lithium borocarbide (space group P6₃/mmc) (gap: HSE06, wavelength: 589, thickness: 500) was studied in an independent-particle absorption spectrum (r2SCAN, shifted to HSE06's gap), where its calculated blueshift of the optical absorption onset from the electronic band gap equals 0.33 eV, its index of refraction at 589 nm equals 4.96 and its birefringence at 589 nm equals 1.567.
Within DFT (r2SCAN), Re2B3 (space group P63/mmc) is found to have a V/N of 9.7 Å³/atom.
Sc₁₂Sb₄N₁₁ (space group P3̄m1) was studied in DFT (r2SCAN), where its magnetization M equals 0.00 μB/atom.
Within DFT (r2SCAN), Ni₂LiO₄ (space group Fd3̄m) is found to have an E_form of -1.32 eV per atom.
Interstitial He in Zr3O3N2 (space group Cmc21) was studied in DFT (r2SCAN), where its He–host binding energy for a single guest atom equals -0.30 eV, its partial atomic volume of a single added He atom equals 0.8 Å³ and its change in the cell's net magnetic moment due to a single helium interstitial equals 0.00 μ_B.
AlFe₂B₂ (space group Pbam) was studied in DFT (r2SCAN), where its incompressibility equals 242 GPa. Experiment gives AlFe2B2 (Cmmm) a bulk modulus of 162.4 GPa (298 K, mechanical resonance).
Within DFT (r2SCAN), the (113) surface of Ba6Cu4Sc3InO10S4 (space group Amm2) is found to have a surface formation energy of 0.81 J/m².
Pd₄LaBaGeSi₃ (space group P4/nmm) was studied in DFT-PBEsol, where its magnetization M equals 0.00 μB/atom.
HgZn6BeTe8 (space group P-42m) was studied in DFT (r2SCAN), where its E_form equals -0.50 eV per atom.
Within hybrid DFT (HSE06), AlZn₂NaTe₄ (space group I4̄) is found to have a calculated band gap of 2.01 eV.
Within hybrid DFT (HSE06), Hf₂ThO₆ (space group P2₁/c) is found to have an E_form of -3.67 eV per atom.
Within DFT (r2SCAN), AlCuTeS (space group Cc) is found to have a magnetization M of 0.00 μB/atom.
Within hybrid DFT (HSE06), ReCuNaCl₆ (space group P2₁) is found to have a calculated minimum direct band gap of 2.50 eV and a calculated SOC-corrected band gap of 2.34 eV.
Bi₄Cs₂O₁₁ (space group C2/m) was studied in hybrid DFT (HSE06), where its calculated minimum direct band gap equals 1.72 eV.
HfLuN₂ (space group R3̄m) was studied in DFT (r2SCAN), where its V/N equals 12.3 Å³/atom.
Within hybrid DFT (HSE06), Tl₂SbF₇ (space group P1̄) is found to have a calculated band gap of 4.50 eV.
Within r2SCAN+rVV10, In₃₁MnAs₃₁Se (space group R3m) is found to have a V/N of 28.1 Å³/atom.
Within hybrid DFT (HSE06), barium arsenate (space group R3̄m) is found to have an n-type Fermi surface complexity factor Nv*K* from HSE06 of 1, a HSE06 conduction-band effective mass in the light-mass direction of 0.38 mₑ, a HSE06 conduction-band effective mass in the heavy-mass direction of 0.43 mₑ, a smallest HSE06-calculated vertical energy difference between the electron band and the next band near the CB edge of 0.79 eV, an assured n-type complexity factor calculated with the HSE06 hybrid functional of 1 and an assured HSE06 electron DOS effective mass of 0.40 mₑ.
BiRh2Te3 (space group Pc) was studied in DFT-PBEsol, where its E_form equals -0.41 eV per atom.
neodymium aluminate (space group Imma) was studied in hybrid DFT (HSE06) (remark: 4f levels left out), where its calculated band gap equals 5.20 eV.
TiSi₁₁N₁₆ (space group Pm) was studied in the study of doping limits (r2SCAN, against HSE06's band edges), where its p-type dopability limit above the valence band edge equals -0.09 eV and its n-type dopability limit below the conduction-band minimum (CBM) equals -0.45 eV.
Ni₃Zr₄Ge (space group Pm) was studied in DFT-PBEsol, where its V/N equals 16.9 Å³/atom.
TaNb2O6 (space group P42/mnm) was studied in DFT (r2SCAN), where its density ρ equals 7.19 g cm⁻³, its decomposition energy (negative if stable) equals 37 meV per atom, its E_coh equals 7.02 eV per atom and its DOS at EF equals 0.24 per eV per atom.
Within DFT (r2SCAN), IrSc₆O₁₂ (space group R3̄) is found to have a G of 77 GPa and a Young's modulus E of 201 GPa.
Co₃As (space group Cmcm) was studied in DFT (r2SCAN), where its E_form equals 0.14 eV per atom.
wurtzite GaN (space group P63mc) was studied in DFT (r2SCAN), where its density ρ equals 6.11 g cm⁻³, its decomposition energy (negative if stable) equals -646 meV per atom and its E_coh equals 4.47 eV per atom. In the lab, it shows a density of 6.1 g/cm³ (298 K) and a cohesive energy of 4.48 eV per atom (printed per chemical bond, four bonds per atom pair).
Within derived from HSE06, and from the study of self-trapping (r2SCAN+rVV10, with the carrier's self-interaction removed), with any spin-orbit correction, indium(I) tetrafluoroborate (space group Pnma) is found to have a calculated Eg (incl. any SOC shift) − STH level depth of 1.34 eV.
Within DFT (r2SCAN), Co₄ZrB₄ (space group P4₂/n) (spin-restricted) is found to have a V/N of 9.1 Å³/atom.
The (0001) surface of InZr₃CsSb₄ (space group P6/mmm) was studied in r2SCAN+rVV10, where its surface formation energy equals 0.51 J/m².
Within hybrid DFT (HSE06), YCdTiO4F (space group Pnma) is found to have a V/N of 13.7 Å³/atom.
Within DFT (r2SCAN), BaMg2(AsO4)2 (space group R-3) is found to have an incompressibility of 65 GPa.
Within DFT (r2SCAN), the (2̄12) surface of Zr₇N₈ (space group P1̄) (remark: on (−212), next to N and Zr) is found to have a dissociation barrier of adsorbed H₂ (r2SCAN) of 0.52 eV, an energy barrier for dissociating gaseous H₂ on the surface (r²SCAN) of 0.39 eV, an EFS(H₂ dissociation, adjacent fragments, r²SCAN) of -0.16 eV and a transition-state energy ETS for dissociative adsorption of H₂ (r²SCAN) of 0.39 eV.